First-principles data

bcc iron, Co_Fe center, 1 in 32 | LDA | cell parameter a: 2.756 Å | average distance from the dopant site to its 8 nearest neighbors: 2.388 Å | relative change in volume per atom: 0.174 %
CoAgAl2 (P4/mmm), (110) surface, 8.2 Å film | MACE-MPA-0 (machine-learned potential) | surface energy: 1.3 J/m^2
ZnO (zinc oxide), thin film exposing the (100) face, about 11 Å thick, with Cd for the outermost Zn | rev-vdW-DF2 | calculated VBM–CBM gap: 0.7 eV
orthorhombic YbH2 (ytterbium dihydride) (#62), (110) face, 5.9 Å film | MACE-MPA-0+D3(BJ) (machine-learned potential) | surface energy: 1.3 J/m^2
Pb (lead), thin film exposing the (0001) face, about 12 Å thick, with Sn for the outermost Pb | PBE | work function φ: 4.1 eV
trigonal In2GaSb3 (#156), Hf_In center (site 2 of 2), 1 in 8 | r2SCAN | D(E) averaged from about 0.4 eV below to about 0.4 eV above EF: 0.265 states/eV per atom
NbCoSn (F-43m), (110) surface, 6.2 Å film | PBEsol | surface energy: 2.4 J/m^2
tetragonal BaZrO3 (barium zirconate) (#140), H_i[0] center, 30-atom cell, from the pure elements | PBE | defect formation energy: 2.2 eV
tetragonal Cu4BN2Cl (#123), Cl_N[0] center, 32-atom cell, from the pure elements | WC (remark: doubtful: it includes the strain energy of another functional's geometry) | defect formation energy: 2.4 eV
beta-tin, (001) face, 6.3 Å film | LDA (VWN) | calculated VBM–CBM gap: 0.0 eV; vs lab value: bulk Sn (I41/amd): band gap = 0 eV (a metal, no gap)
BaSnF4 (P4/nmm), sheet, 1 layer | PBE+D3 | average electron effective mass: 0.82 m_0
rhombohedral GaS (gallium(II) sulfide) (#166), atomically thin sheet, 4 layers | HSE06@PBE | E_vac − E_VBM: 6.1 eV; vs lab value: GaS (P63/mmc): ionisation energy = 6.5 eV
monoclinic Si2C (disilicon carbide) (#6) | WC (remark: doubtful) | D(E) averaged from about 0.4 eV below to about 0.4 eV above EF: 0.181 states/eV per atom
α-BeI2 (Ibam) | LDA | calculated largest spacing between adjacent energy levels near the Fermi level: 3.680 eV | calculated HOMO-LUMO energy gap ΔEHL: 3.680 eV
cubic VW (#221) | r2SCAN | calculated VBM–CBM gap: 0.0 eV
tetragonal yttrium oxychloride, (100) face, 3.9 Å film | PBE | surface energy: 0.3 J/m^2
Mg2CdHg2S5 (I-4m2), (100) surface, 4.1 Å film | LDA (remark: doubtful: the cells may differ in a second way, such as a distortion that only some of them made, so their differences needn't come from the stated change) | calculated lowest direct band-gap energy E_dir: 1.745 eV
layered lithium niobite, (11-20) face, 5.8 Å film | PBE | surface energy: 2.1 J/m^2
monoclinic MgZnInAl3O8 (#8) | PBE | mean atomic volume: 11 A^3/atom
MgCdZn6O8 (Cm) | PBE | formation energy: -1.5 eV atom⁻¹
tetragonal La6PbSn (#123), Ca_La center (next to 8 La, 2 Pb and 2 Sn), 16.7% Ca | PBEsol | D(E) averaged from about 0.4 eV below to about 0.4 eV above EF: 1.220 states/eV per atom
tetragonal PbI2 (lead(II) iodide) (#136), (001) face, 4.7 Å film | HSE06@PBE | calculated VBM–CBM gap: 3.3 eV; vs lab value: bulk PbI2 (P-3m1): band gap = 2.55 eV
monoclinic CoCl2 (cobalt(II) chloride) (#12), Cu_Co center, 1 in 12 | rVV10 | total magnetization of the cell: 4 Bohr magnetons | largest atomic spin magnetic moment: 2.492 Bohr magnetons
ScCo3B2 (P6/mmm), C substituting for B, 25% C | PBE | D(E) averaged from about 0.4 eV below to about 0.4 eV above EF: 0.515 states/eV per atom